crystal	space group	case	method	result	measured
ZrNbSi	#62	-	r2SCAN	volume 18.1 Å³ per atom	-
SrBi2MgSe5	#62	no spin	r2SCAN	theoretical density 6.18 g cm⁻³; cohesive energy of the solid 3.36 eV per atom	-
CaAg2WS4	#2	-	r2SCAN	calculated band-gap energy 0.81 eV	-
CsNdCdTe3	#63	-	r²SCAN+rVV10	formation energy per atom -1.32 eV per atom	-
VGaSi2	#2	-	r2SCAN	theoretical density 5.09 g cm⁻³; energy relative to competing phases 60 meV/atom; cohesive energy of the solid 4.50 eV per atom; density of states at the Fermi energy 0.49 per eV per atom	-
Be4SiN4	P2/m	-	HSE06	calculated band-gap energy 5.16 eV	-
YSc4N5	P-1	-	r2SCAN	formation energy per atom -2.09 eV per atom	-
Mg2MnRuN4	#12	-	r2SCAN	volume 9.4 Å³ per atom	-
CoGeNS2	#31	-	r²SCAN+rVV10	volume 14.8 Å³ per atom	-
Y4O5	#2	-	r2SCAN	theoretical density 4.81 g cm⁻³; energy relative to competing phases 55 meV/atom; cohesive energy of the solid 6.94 eV per atom; density of states at the Fermi energy 0.13 per eV per atom	-
FeVF7	Imma	-	r²SCAN+U	formation energy per atom -2.82 eV per atom	-
GdZn3O4	#143	-	r2SCAN	theoretical density 6.51 g cm⁻³; energy relative to competing phases 87 meV/atom; cohesive energy of the solid 4.57 eV per atom; density of states at the Fermi energy 0.04 per eV per atom	-
NiAlO2	#12	-	r2SCAN	theoretical density 5.00 g cm⁻³; energy relative to competing phases 131 meV/atom; cohesive energy of the solid 5.72 eV per atom	-
CoPd2Te2	#150	no spin	r2SCAN	theoretical density 8.71 g cm⁻³; cohesive energy of the solid 3.66 eV per atom; density of states at the Fermi energy 0.408 per eV per atom	-
NbSe	#26	-	r²SCAN+rVV10	volume 19.7 Å³ per atom	-
MoS3	Cm	-	r²SCAN+rVV10	theoretical density 3.49 g cm⁻³; energy relative to competing phases 31 meV/atom; cohesive energy of the solid 4.52 eV per atom	-
In2Ta2O5	Cmcm	-	r2SCAN	theoretical density 6.83 g cm⁻³; energy relative to competing phases 117 meV/atom; cohesive energy of the solid 6.17 eV per atom; density of states at the Fermi energy 0.14 per eV per atom	-
Y2Fe2C	R-3m	-	r2SCAN	theoretical density 5.68 g cm⁻³; energy relative to competing phases 330 meV/atom; cohesive energy of the solid 4.96 eV per atom; density of states at the Fermi energy 0.26 per eV per atom	-
Bi2VTe5	#164	-	r²SCAN+rVV10	volume 31.8 Å³ per atom	-
CeVO4	P21/c	-	HSE06	calculated minimum direct band gap 0.57 eV	CeVO4 (I41/amd): band gap = 1.8 eV (powder, diffuse reflectance)
TaMnAl	Cmcm	(110) surface	r2SCAN	vacuum work function 4.15 eV	-
In2TaO5	#65	-	r2SCAN	formation energy per atom -2.24 eV per atom	-
(100) AgCuAl2S4 surface	#7	-	r2SCAN	surface energy 0.55 J/m^2	-
InSnSb	I-4m2	-	r²SCAN+rVV10	bulk modulus K 43 GPa	-
Ru3Pt3Ga	#156	-	r2SCAN	volume 14.3 Å³ per atom	-
Rh2FeAl	P4/mmm	-	r2SCAN	modulus of rigidity 98 GPa; Young modulus 255 GPa	-
(112) Ni2CrO5 surface	#141	-	r²SCAN+U	surface energy 0.86 J/m^2	-
RuAl2Si	#160	-	r2SCAN	volume 15.2 Å³ per atom	-
CuHfTaTe5	Cmc21	-	r²SCAN+rVV10	formation energy per atom -0.54 eV per atom	-
Te2S3	#4	-	r²SCAN+rVV10	total magnetic moment per atom 0.00 Bohr magnetons per atom	-
ZnTi2GeS6	#31	-	r²SCAN+rVV10	theoretical density 3.41 g cm⁻³; energy relative to competing phases 54 meV/atom; cohesive energy of the solid 4.52 eV per atom	-
Sc2Si5Sb3	#12	-	r²SCAN+rVV10	formation energy per atom -0.38 eV per atom	-